With r²SCAN, we obtain for TiNbAs (space group Pnma, no. 62) a modulus of elasticity in shear of 98 GPa and an E of 248 GPa. With r²SCAN, we obtain for SrRh4Sb12 (space group Im-3, no. 204) a modulus of elasticity in shear of 48 GPa and an E of 123 GPa. Calculations on Zr5CuSn3 (space group P63/mcm, no. 193) with r²SCAN yield a modulus of elasticity in shear of 70 GPa and an E of 176 GPa. Calculations on MgZr4N5 (space group I4/m, no. 87) with GGA-PBEsol yield a modulus of elasticity in shear of 169 GPa and an E of 412 GPa. Calculations on Hf7IrO16 (space group P1) with r²SCAN yield a modulus of elasticity in shear of 70 GPa and an E of 169 GPa. As measured, Sr2RuO4 (I4/mmm) has a shear modulus of 66.8 GPa (a Voigt average, at room temperature, from the elastic constants, on a single crystal). Calculations on K2NiF4-type Sr2RuO4 with r²SCAN yield a modulus of elasticity in shear of 78 GPa and an E of 199 GPa. With r²SCAN, we obtain for Co6AlSi (space group P4/mmm, no. 123) a modulus of elasticity in shear of 105 GPa and an E of 270 GPa. Calculations on AuCu3-type PrSn3 with r2SCAN+rVV10 yield a modulus of elasticity in shear of 25 GPa and an E of 66 GPa. Calculations on DyHf4Ru5 (space group R-3m, no. 166) with r²SCAN yield a modulus of elasticity in shear of 95 GPa and an E of 243 GPa. Calculations on La5Pb2As (space group Pbam, no. 55) with r2SCAN+rVV10 yield a modulus of elasticity in shear of 27 GPa and an E of 69 GPa. Calculations on Ca2Ni12P7 (space group P-6, no. 174) with r²SCAN yield a modulus of elasticity in shear of 67 GPa and an E of 178 GPa. Experiment gives Al (Fm-3m) a shear modulus of 26 GPa (typical value) and a Young's modulus of 70 GPa (fcc). Calculations on Al with r²SCAN yield a modulus of elasticity in shear of 42 GPa and an E of 110 GPa. Calculations on Cu10Sn3 (space group P63/m) with GGA-PBEsol yield a modulus of elasticity in shear of 49 GPa and an E of 131 GPa. With r²SCAN, we obtain for Ni6ZnGa8 (space group R-3) a modulus of elasticity in shear of 74 GPa and an E of 189 GPa. Calculations on La3Pt8Ga3 (space group Pnnm, no. 58) with r2SCAN+rVV10 yield a modulus of elasticity in shear of 39 GPa and an E of 107 GPa. With r2SCAN+rVV10, we obtain for Mg(OH)F (space group Pnma, no. 62) a modulus of elasticity in shear of 51 GPa and an E of 127 GPa.